Computed values

| Crystal | Space group | Functional | Cr spin moment [Bohr magnetons] | measured |
|---|---|---|---|---|
| chromium | Im-3m, #229 | LAK | 2.75 | ordered moment 0.4 μB (for Cr, neutron diffraction) |
| Cr2GaC | P63/mmc | OFR2 | 0.89 | - |